Computed values

| crystal | space group | measured | theory | remark | result |
|---|---|---|---|---|---|
| Rb2VCl4F | P4/mmm | - | r2SCAN+U | - | largest atomic moment 1.56 μB; magnetisation 0.00 T; lead of parallel spins over the best other order -7 meV per magnetic atom |
| B20-type MnGe | - | ordered moment = 1.81 μB (for Mn, in a model of a helix of constant moment, at 1.8 K, by neutron diffraction, on a powder), saturation moment per atom = 1 μB (cubic B20 (FeSi type), ceramic, high-field magnetisation) | r2SCAN | - | largest atomic moment 3.19 μB; magnetisation 0.00 T; size of the spin polarisation at Fermi level 0.0 %; lead of parallel spins over the best other order -19 meV per magnetic atom |
| MnFeF4 | I41md, tetragonal | - | r2SCAN+U | - | largest atomic moment 4.22 μB; magnetisation 0.00 T; lead of parallel spins over the best other order -21 meV per magnetic atom |
| BaCr2Te4 | P21/m, monoclinic | - | r2SCAN | the magnetic order is undecided | largest atomic moment 3.20 μB; magnetisation 0.30 T; lead of parallel spins over the best other order 0.0 meV per magnetic atom |